Computed values

DFT-r2SCAN gives CoPdAl2 (space group P4/mmm, tetragonal) a volume of 13.0 Å³ per atom.
DFT-r2SCAN predicts that Nb6Cr5Mn (space group Immm, orthorhombic) has a volume of 14.8 Å³ per atom.
DFT-r2SCAN gives HfZrMnCo (space group F-43m, cubic) a volume of 15.8 Å³ per atom.
r2SCAN+rVV10 predicts that YAsS3 (space group Ama2, orthorhombic) has a volume of 26.9 Å³ per atom.
DFT-r2SCAN gives LaCu4P3 (space group P4/mmm, tetragonal) a volume of 15.8 Å³ per atom. In experiments on LaCu4P3 (P4/nmm), the volume is 15.40 Å³/atom (90 K, diffraction).
DFT-r2SCAN predicts that Ta6ReTc (space group I4/mmm) has a volume of 17.0 Å³ per atom.
DFT-r2SCAN gives YMg2Au2Ga2 (space group R-3m, rhombohedral) a volume of 19.9 Å³ per atom.
DFT-r2SCAN gives RhIrSe6 (space group P-1, triclinic) a volume of 20.6 Å³ per atom.